DFT results

| compound | symmetry | case | method | remark | result | lab value |
|---|---|---|---|---|---|---|
| Co2PdPt | P4mm, tetragonal | - | AM05 | - | net moment 1.02 μB per atom | - |
| Ge2LaNi2Ta | P-3m1, trigonal | - | MACE-MPA-0 (machine-learned potential) | - | elastic constant C44 59.65 GPa; Poisson's ratio (Hill average) 0.281; longitudinal speed of sound in a polycrystal 4.647 km/s; transverse speed of sound in a polycrystal 2.563 km/s; elastic Debye temperature 324.8 K | - |
| InN2Ti4Zn | P-6m2, hexagonal | [1-100] axis strained uniaxially by -3% | PBEsol | without LO-TO splitting | top optical phonon 647 cm⁻¹ | - |
| β-zirconium monosilicide | Cmcm, orthorhombic | biaxially strained by +3% in the (010) plane, cell otherwise fixed | MACE-MPA-0 (machine-learned potential) | without LO-TO splitting | top optical phonon 311 cm⁻¹ | - |
| IrO2 | Pa-3 | - | PET-OMAD-S (machine-learned potential) | - | shear modulus (Hill average) 152.9 GPa; Young's modulus (Hill average) 394.6 GPa; elastic constant C11 478.3 GPa; elastic constant C12 231.4 GPa; elastic constant C44 176.4 GPa; Poisson's ratio (Hill average) 0.290 | - |
| NbO4W | Pm, monoclinic | - | LDA | - | density of states within about 0.4 eV of the Fermi level 0.410 states/eV per atom | - |
| Ga4P2AsSb | P3m1 | - | PET-OMat-S (machine-learned potential) | - | energy of formation -0.27 eV per atom | - |
| ordered HgS0.4Te0.6 | Imm2, orthorhombic | - | r2SCAN | doubtful: two programs disagree under PBEsol | volume 31.3 Å³ per atom | - |
| Pd3Zr | I4/mmm, tetragonal | - | PBEsol | - | energy of formation -0.80 eV per atom | Pd3Zr (P63/mmc): formation enthalpy = -337.6 kJ/mol (powder, direct synthesis calorimetry) |
| zinc metasilicate (ZnSiO3) | Ibam, orthorhombic | - | r2SCAN+D3(BJ)-ATM | - | mean electronic relative permittivity 2.566; long-wavelength refractive index (mean over directions) 1.602 | ZnSiO3 (amorphous): refractive index = 1.65 (at 589 nm) |
| t-zirconium oxide | - | [001] axis strained uniaxially by +2% | PET-MAD-S 1.6+D3(BJ) (machine-learned potential) | - | energy relative to the unstrained cell 3.864 meV/atom; uniaxial stress, positive in tension 5.370 GPa | - |
| Ca2IrLa2 | P4/mmm, tetragonal | - | PET-OMat-S (machine-learned potential) | - | lowest optical phonon at the zone centre (negative if imaginary) 55.76 cm⁻¹ | - |
| Au6In3Nb2Ta | Cmmm, orthorhombic | - | r2SCAN+D3(BJ)+SOC | - | energy of formation -0.15 eV per atom | - |
| Ba2Ga4Se3STe4 | Pm | - | PBEsol | - | volume 31.1 Å³ per atom | - |
| In4AlGaP2As4 | Cm | -0.75% biaxial strain in the (001) plane | PBE0 | doubtful: the k-mesh, or the interpolation on it, may be too coarse | computed smallest direct gap 1.647 eV | - |
| platinum silicide (PtSi) | Pm-3m, cubic | - | TM | - | volume 14.0 Å³ per atom | PtSi (Pnma): volume = 14.79 Å³/atom (diffraction) |
| ordered Hg0.5Zn0.5S | Pna2_1, orthorhombic | +1% equibiaxial strain in (001) | HSE06 | without LO-TO splitting | top optical phonon 317 cm⁻¹ | - |
| InN4ScY2 | Cmmm, orthorhombic | - | PET-MAD-S 1.6 (machine-learned potential) | - | bulk modulus 167 GPa | - |
| AuCFeMn | P2/m, monoclinic | - | r2SCAN | - | mean distance from Mn to its 3 nearest neighbours 1.981 Å; mean distance from Fe to its 3 nearest neighbours 1.944 Å | - |
| Ca4SiGeO8 | F222 | - | HISS | - | bulk modulus 107 GPa | - |
| AlMn2V | Fm-3m, cubic | - | PBEsol | doubtful | energy of formation -0.32 eV per atom | - |
| F3Na | R-3m, rhombohedral | - | PBEsol | - | computed band gap 2.07 eV | - |
| BrCl3CsOTa | P1, triclinic | - | rVV10 | - | energy of formation -2.04 eV per atom | - |
| magnesium silicon phosphide (MgSiP2) | Pna2_1, orthorhombic | - | PET-MAD-S 1.6 (machine-learned potential) | - | volume 21.1 Å³ per atom | MgSiP2 (I-42d): volume = 20.65 Å³/atom (diffraction) |
| BaZrSb2O8 | P-3m1 | - | LDA | - | computed smallest direct gap 2.598 eV | - |
| Ag3Sn | Pmm2, orthorhombic | - | PBEsol | doubtful: the k-mesh, or the interpolation on it, may be too coarse | density of states within about 0.2 eV of the Fermi level 0.291 states/eV per atom | - |
| Al3Ca2Ge4Sn | Cm, monoclinic | - | PET-MAD-S 1.6 (machine-learned potential) | - | elastic Debye temperature 298.2 K | - |
| BaBeO4Si | Cm, monoclinic | - | r2SCAN | - | energy of formation -3.18 eV per atom | - |
| Ca2Mn4PbGe3 | Amm2 | - | r2SCAN | doubtful | volume 20.9 Å³ per atom | - |
| AsGa2InP2 | I-4m2, tetragonal | +1.2% equibiaxial strain in (001) | PET-OMat-S (machine-learned potential) | - | volume 23.9 Å³ per atom | - |
| OPYZn | R-3m, rhombohedral | - | r2SCAN | - | lattice constant a 3.875 Å; lattice constant c 30.29 Å; density 5.090 g/cm³; mean distance to the nearest neighbour 2.305 Å | a = 3.883 Å |
| Cu2NiPt | P4/mmm, tetragonal | - | HSE06 | doubtful: the average over energy may be far from the value at the Fermi level itself, and can even change the other way | density of states within about 0.2 eV of the Fermi level 0.390 states/eV per atom | - |